Computed values

We ran r²SCANh on MnV2O2F8 (#12) (pressure: 1 GPa) and found that its magnetization M is 0.4 Bohr magnetons per atom.
When C16H22O8 (P-1) (at 1 GPa) is calculated with rVV10, the conduction-band effective mass is 7.39 m₀.
We ran GGA-PBEsol on In4GeSb2Te (#121) and found that its mean atomic volume is 33 Å³/atom.
We ran SevenNet-l3i5 (machine-learned potential) on La2Y4Li5Au (#139) and found that its G_VRH is 11.39 GPa, its E_Hill is 30.72 GPa, its elastic constant C11 is 54.31 GPa, its elastic constant C12 is 26.51 GPa, its elastic constant C13 is 27.85 GPa and its elastic constant C33 is 37.18 GPa.
We ran Stillinger-Weber (force field) on Cd5Hg2Se7 (R3m) and found that its mean atomic volume is 28 Å³/atom.
We ran GGA-PBEsol on CdHgZnS3 (#156) and found that its harmonic mean of the directional hole effective masses is 0.185 m₀, its G_VRH is 19.91 GPa, its E_Hill is 54.15 GPa, its elastic constant C11 is 92.28 GPa and its elastic constant C12 is 47.47 GPa.
We ran MACE-MPA-0 (machine-learned potential) on indium bismuthide (InBi) (#129) (+3% biaxial strain parallel to (100)) (remark: without LO-TO splitting) and found that its maximum zone-center phonon frequency (no LO-TO splitting) is 113 cm^-1.
When copper metavanadate (CuV2O6) (#2) (uniaxial [001] strain of +2%) is calculated with SCAN, the largest single-site spin moment (m_max) is 0.684 μ_B. In experiments on CuV2O6 (P-1), the ordered moment is 0.72 μB (for Cu, assuming one of two possible magnetic structures, extrapolated to 0 K, by neutron diffraction, on a powder).
When Mn4ZnGaC2 (#187) is calculated with BEEF-vdW, the mean atomic volume is 11 Å³/atom.
We ran r²SCAN on ordered Sc0.2Al0.8N (#71) (-2.4% biaxial strain parallel to (001)) and found that its harmonic mean of the directional hole effective masses is 0.521 m₀, its median optical excitation energy is 9.380 eV and its mean in-plane normal stress in the tension-positive convention is -16.57 GPa.
We ran r²SCAN on V4Co5Sb5 (#82) (-1% biaxial strain parallel to (100)) and found that its calculated band-gap energy is 0.8 eV.
We ran r²SCAN+D3(BJ) on C6Al2Cl10N2S4 (#2) (pressure: 1.5 GPa) and found that its mean atomic volume is 20 Å³/atom. In experiments on C6Al2Cl10N2S4 (P-1) at ambient pressure, the volume is 22.63 Å³/atom (293 K, diffraction).